(1 1 0)-oriented Y3ScAl4 surface (space group No. 123), 4.9-Å-thick slab by r²SCAN => surface energy 1.14 J/m²
(1 0 0)-oriented Ca2Pd2Bi surface (space group No. 15), 14.6-Å-thick slab by MACE-MPA-0 (machine-learned potential) => surface energy 0.69 J/m²
(1 1 0)-oriented ZrTiCoPd surface (space group No. 99), 8.3-Å-thick slab by MS-PBEl => density of states within about 0.2 eV of the Fermi level 0.834 states/eV per atom
TiNb6Ga (space group Amm2), Si substituting for Ga, 1 in 4 by r2SCAN+SOC => density of states within about 0.4 eV of the Fermi level 1.001 states/eV per atom
Cu3Au-type PtCu3 by PET-OMat-S (machine-learned potential) => volume 12.8 Å³ per atom
(1 0 0)-oriented LaCoNiP2 surface (space group No. 119), 3.8-Å-thick slab by BEEF-vdW => net moment 0.00 μB per atom
GdAlO3 (space group No. 74), neutral V_Gd defect, supercell of 40 atoms by HSE06 (remark: doubtful) => calculated widest gap near the Fermi level 4.756 eV, calculated gap between filled and empty levels 0.397 eV, net spin moment of the cell 46 μB, largest spin moment on one atom 6.944 μB [expt.: undoped GdAlO3 (Pnma): optical gap 7.08 eV (host exciton energy)]
(0 0 1)-oriented SrCa2Ir surface (space group No. 63), 13.8-Å-thick slab by r2SCAN+SOC => density of states within about 0.2 eV of the Fermi level 0.485 states/eV per atom
NbMn2 (space group No. 194), neutral V_Mn defect (site 2 of 2), supercell of 36 atoms by SCAN => density of states within about 0.4 eV of the Fermi level 1.290 states/eV per atom
Ag12Zn3Sn (space group No. 123) by r²SCAN => density of states within about 0.4 eV of the Fermi level 0.272 states/eV per atom
(1 0 0)-oriented TiCoGeSi surface (space group No. 31), 3.8-Å-thick slab by v2-sregTM => density of states within about 0.2 eV of the Fermi level 1.107 states/eV per atom
HfNb5B4 (space group No. 83) by SCAN (remark: doubtful: it includes the strain energy of another functional's geometry) => energy of mixing from Nb3B2 and Hf3B2 in the P4/mbm structure 4.397 meV/atom